DFT-PBEsol gives rhombohedral Mo3Fe3Sn2 [No. 166] a density of states N(E) averaged over approximately EF ± 0.2 eV of 0.812 states/eV per atom, a spin polarisation near the Fermi level of 18.91 % and a maximum atom-resolved spin moment of 2.254 μB.
PET-OMat-S (machine-learned potential) gives Pt7Sb [Fm-3m] an aggregate compressional wave velocity VP of 3.592 km/s, a polycrystalline transverse sound velocity of 1.288 km/s and a Debye temperature from elastic constants of 172.1 K.
DFT-PBE gives tetragonal Ba3HfTi2O9 [No. 99] (uniaxial strain ε = -1% along [001]) (remark: doubtful) a reciprocal of the direction-averaged inverse hole effective mass of 1.307 mₑ.
r2SCAN+rVV10 gives trigonal Cu2GaAlO4 [No. 164] a V/N of 10.3 Å3/atom.
WC gives trigonal BaMg2P2 [No. 164] ((0001) in-plane biaxial strain of +1.5%) a V/N of 25.2 Å3/atom.
DFT-PBEsol predicts that a nanosheet of TiSSe has an electron affinity (EA) of 5.81 eV.
DFT-PBE gives rhombohedral Mg2CdZn2O5 [No. 160] an a-axis length of 3.323 Å, a c-axis lattice parameter of 41.23 Å, a calculated density of 4.698 g cm⁻³ and a nearest-neighbor distance averaged over all atoms of 2.007 Å.
DFT-PBE gives hexagonal NdMn6Ge6 [No. 191] a formation enthalpy of -0.27 eV/atom.
PBE0@PBE predicts that monoclinic Sn3Ge2SiN8 [No. 6] ((001) in-plane biaxial strain of -2%) has a calculated VBM–CBM gap of 3.10 eV.
DFT-PBEsol predicts that monoclinic Mo5CrN6 [No. 12] ((001) in-plane biaxial strain of -3%) has a density of states N(E) averaged over approximately EF ± 0.4 eV of 0.546 states/eV per atom, a strain energy per atom of 41.69 meV atom⁻¹ and an average of the two in-plane principal stresses (tension taken as positive) of -23.84 GPa.
Experiment gives unstrained Ba2ZrTiO6 (alloy, Pm-3m) a band gap of 3.3 eV (diffuse reflectance). hybrid DFT (HSE06) gives orthorhombic Ba2ZrTiO6 [No. 38] (+3% biaxial strain in (001), no Poisson relaxation) a calculated VBM–CBM gap of 4.30 eV.
DFT-PBEsol gives hexagonal HfWN2 [No. 187] (at 8 gigapascals) (remark: without LO-TO splitting) a highest phonon wavenumber at q = 0 (without LO–TO splitting) of 629 cm^-1.
In experiments on unstrained HFeO2 (Pnma), the volume is 8.55 Å³/atom (298 K, diffraction). DFT-PBE gives goethite (HFeO2) [Pnma] (+2% biaxial strain in the (010) plane) a V/N of 9.1 Å3/atom.
PET-OMat-S (machine-learned potential) predicts that MgTe3 [P-421m] has a formation enthalpy of -0.24 eV/atom.
EAM (force field) predicts that tetragonal Mg3PdCu8 [No. 115] has a GH of 36.83 GPa, a modulus of elasticity (Hill average) of 100.1 GPa, a C11 of 171.3 GPa, a C12 of 82.47 GPa, a C13 of 100.1 GPa and a C33 of 155.6 GPa.
DFT (r2SCAN) gives trigonal Si3Ge2Sn [No. 156] ((0001) in-plane biaxial strain of -0.5%) (remark: without LO-TO splitting) a highest phonon wavenumber at q = 0 (without LO–TO splitting) of 472 cm^-1.